Calculated properties

Crystal; Symmetry; Case; Method; Remark; Result; measured
Na5Cu3Au2O10; P-1; -; HSE06 hybrid DFT; -; calculated band gap 2.3 eV; -
Th2Pd2Sn; P4/mbm; -; r2SCAN meta-GGA; -; volume 24 Å³/atom; -
NaCuTe; I4mm; -; r²SCAN+rVV10; -; volume 22 Å³/atom; NaCuTe (P4/nmm): volume = 22.73 Å³/atom (diffraction)
BaSrCaP2; P3m1; -; the Bethe-Salpeter equation (on r²SCAN's bands); -; "binding energy of the lowest singlet exciton by the Bethe-Salpeter equation 0.228 eV; height of the first bright exciton above the lowest singlet 22 meV; total oscillator strength of the first bright exciton 0.51 per nm³; best-polarised oscillator strength of the first bright exciton 0.8 per nm³; height of the lowest singlet exciton above the lowest triplet 20.7 meV"; -
HfIr3B2; P6/mmm; -; r2SCAN meta-GGA; -; "shear modulus 141 GPa; Young's modulus 365 GPa"; -
ordered In0.5Ga0.5I; Pmma; -; rev-vdW-DF2; -; energy of formation -0.4 eV/atom; -
Ca6GaSiN2; P4/mmm; -; r2SCAN meta-GGA; -; bulk modulus 58 GPa; -
beryllium ferrite (BeFe2O4); Fd-3m; -; r2SCAN meta-GGA; -; net moment 0.0 μB/atom; -
K4TeO5; I4; -; DD-RSH-CAM with spin-orbit coupling; -; calculated excess of the least direct gap over the band gap by DD-RSH-CAM 0.07 eV; -
Ba2SbH; P4/nmm; -; r2SCAN meta-GGA; -; electronic permittivity by r2SCAN 8.13; -
K3As7; R3; start: r²SCAN; G0W0 from r²SCAN; -; "least direct gap by G0W0 from r2SCAN 2.74 eV; excess of the least direct gap over the band gap by G0W0 from r2SCAN 0.06 eV"; -
Ba2CaZr2O7; Cc; -; r2SCAN meta-GGA; -; net moment 0.0 μB/atom; -
Ca2CdP2; Cmc21; -; r2SCAN meta-GGA; -; "density 3.56 g/cm³; energy above competing phases -49 meV/atom; cohesive energy 3.49 eV/atom"; -
KNaFe2AuO3; C2; -; r2SCAN meta-GGA; -; lead of the lowest order, collinear or not, over parallel spins 203 meV per magnetic atom; -
K2Sn(NH2)6; R-3; -; AFQMC on cohesion (against r²SCAN); -; correction by AFQMC to the cohesive energy 0.03 eV per atom; -
Cs2PbBr4; I4/mmm; -; DD-r²SCANH with spin-orbit coupling; -; calculated band gap 2.9 eV; -
copper nitrate (Cu(NO3)2); Cmce; -; r²SCAN+rVV10; -; "largest atomic moment 0.64 μB; magnetisation 0.00 T; lead of parallel spins over the best other order -38 meV per magnetic atom"; -
CeMgW2B8; Amm2; -; r2SCAN meta-GGA; -; energy of formation -0.4 eV/atom; -
Fe3Ir4Al; Im-3m; -; r2SCAN meta-GGA; -; volume 13 Å³/atom; -
Cs2SnI6; Fm-3m; -; HSE06 hybrid DFT; -; calculated least direct gap 0.96 eV; -
Y2FeCo3; P6_3/mmc; -; DFT (PBEsol); -; volume 15 Å³/atom; -
NaBaTa2O6; P4/mmm; -; r2SCAN meta-GGA; -; volume 13 Å³/atom; -
UWO5; P222_1; -; r²SCAN+U; -; volume 14 Å³/atom; -
Cu3Mn2O3F3; P1; -; r2SCAN meta-GGA; -; net moment 0.7 μB/atom; -
ThGeO4; I41/amd; -; r2SCAN meta-GGA; -; volume 14 Å³/atom; volume = 14.24 Å³/atom (diffraction)
lithium aluminum disulfide (LiAlS2); Pna2_1; -; r²SCANh; -; net moment 0.0 μB/atom; -
NiRuF6; R-3; -; DFT (PBE); -; "largest atomic moment 1.59 μB; magnetisation 0.00 T; lead of parallel spins over the best other order -6 meV per magnetic atom"; -
NaBiO2; Cc; -; r²SCAN+rVV10; -; "density 7.22 g/cm³; energy above competing phases 35 meV/atom; cohesive energy 3.83 eV/atom"; -
LiHoO2; I41/amd; -; HSE06 hybrid DFT; 4f levels left out; calculated band gap 5.9 eV; -
CaBe3O4; P-62c; -; a learned potential; -; height above the crystal of the lowest other structure that a search finds, as a learned potential, and not DFT, relaxes both -13 meV per atom; -
LiCrVS3; Fddd; -; r2SCAN meta-GGA; -; "largest atomic moment 2.78 μB; magnetisation 0.00 T; lead of parallel spins over the best other order -56 meV per magnetic atom"; -
Na2SrTiO4; I-42m; -; r²SCANh; -; net moment 0.0 μB/atom; -